With PBE, we obtain for MgCd₂ZnO₄ (P3m1, trigonal) (ε_biax = -1% in the (112̄0) plane) a unit-cell parameter a of 3.425 Å, a cell length c of 11.27 Å, a density of 5.428 g/cm³, an average nearest-neighbor distance of 2.040 Å, a shortest Mg–neighbor distance in the first coordination shell of 1.958 Å and a maximum first-shell Mg–neighbour separation r_max of 2.063 Å. With HSE06@PBE, we obtain for a free-standing 2D crystal of MoSSe (+4.8% in-plane biaxial strain) an ionisation energy of 5.58 eV. Calculations on ordered AlAs₀.₅Sb₀.₅ (P3m1, trigonal) (ε_[11̄00] = +1.5%, uniaxial) with PET-OMat-S (machine-learned potential) yield a strain energy of 1.662 meV atom⁻¹ and a σ (uniaxial, tension positive) of 1.292 GPa. With PBE, we obtain for ordered W₀.₅Mo₀.₅S₂ (P3̄m1, trigonal) a conduction-band effective mass of 0.65 m_e. With PBE, we obtain for In₄Ga₂P₅As (Pm, monoclinic) (ε_biax = -2% in the (100) plane) a strain energy of 6.219 meV atom⁻¹ and a ⟨σ∥⟩ (tension positive) of -2.007 GPa. Calculations on CsKSnCl₆ (F4̄3m, cubic) with rev-vdW-DF2 (remark: doubtful) yield a directionally averaged hole effective mass (harmonic mean) of 1.506 m_e. With PBEsol, we obtain for a free-standing 2D crystal of TiSTe (uniaxial strain εyy = +0.75%, y in-plane and ⊥ shortest lattice vector) an in-plane transverse strain of -0.132 %. With SevenNet-l3i5 (machine-learned potential), we obtain for NaYMn₂O₆ (P6̄m2, hexagonal) a lowest zone-center optical phonon frequency (negative if imaginary) of -249.3 cm^-1. With PBE, we obtain for cubic Laves phase ZrCo₂ a volume per atom of 13.6 Å^3/atom. Measurements on it find a volume of 13.89 Å³/atom (diffraction). With SevenNet-l3i5 (machine-learned potential), we obtain for MnCoNi₂ (C2/m, monoclinic) a volume per atom of 11.0 Å^3/atom. With r²SCAN, we obtain for InCrO3 (Pnma) (remark: not the ground state) a maximum atom-resolved spin moment of 2.406 μB. In the lab, InCrO3 (Pnma) shows an ordered moment of 2.5 μB (for Cr, 1.5 K, neutron powder diffraction). Calculations on PtNiSi₂ (Pmn2₁, orthorhombic) (ε_[010] = +3%, uniaxial) with PBE yield a mean density of states in a window of roughly ±0.2 eV centred on EF of 0.282 states/eV per atom, a strain energy of 6.440 meV atom⁻¹ and a σ (uniaxial, tension positive) of 4.713 GPa. Calculations on InGa₂N₃ (I4̄m2, tetragonal) (ε_biax = +1% in the (001) plane) with CHGNet 0.3.0 (machine-learned potential) yield a strain energy of 0.767 meV atom⁻¹ and a ⟨σ∥⟩ (tension positive) of 0.917 GPa. With PBE, we obtain for LaSc₂N₃ (P3̄m1, trigonal) an E_form of -1.56 eV per atom. With r²SCAN, we obtain for Ta₄NbCr₃C₄ (Pm, monoclinic) (+1.8% shear, axes [001] and [010]) an average nearest-neighbor distance of 2.059 Å, a shortest Cr–neighbor distance in the first coordination shell of 1.998 Å and a maximum first-shell Cr–neighbour separation r_max of 2.043 Å. Calculations on SnGe2Te3 (I4/mmm) with r²SCAN (remark: doubtful: it includes the strain energy of another functional's geometry) yield an E_form of -0.07 eV per atom. Calculations on Nb2W2Se7Te (Cm) (+1.5% biaxial strain in the (100) plane) with GFN1-xTB (tight binding) yield a volume per atom of 18.7 Å^3/atom. With GLLB-SC, we obtain for delafossite CuTaN2 (R-3m) (-1.6% biaxial strain in the (10-10) plane) (remark: doubtful) a conduction-band effective mass of 0.47 m_e. With PBE, we obtain for ordered Ge₀.₅Si₀.₅O₂ (Cmmm, orthorhombic) (ε_biax = +0.8% in the (001) plane) a volume per atom of 9.0 Å^3/atom. Calculations on PbCl2 (Fm-3m) (-3% uniaxial strain along [110]) with PBEsol yield a volume per atom of 27.5 Å^3/atom. In the lab, unstrained PbCl2 (Pnma) shows a volume of 25.91 Å³/atom (diffraction). Calculations on RhH₃ (R3̄c, rhombohedral) with PBE yield an E_form of 0.14 eV per atom. With PBE+D3(BJ), we obtain for Hf₃Nb₂Te₁₀ (P3̄m1, trigonal) (remark: doubtful: the average over energy may be far from the value at the Fermi level itself, and can even change the other way) a mean density of states in a window of roughly ±0.4 eV centred on EF of 0.456 states/eV per atom. With PBEsol, we obtain for LuCoMnSi₂ (I4̄m2, tetragonal) a total magnetic moment per atom of 0.23 Bohr magnetons per atom. Calculations on AuAgGa₆ (R3̄m, rhombohedral) with PET-OMat-S (machine-learned potential) yield a volume per atom of 19.7 Å^3/atom.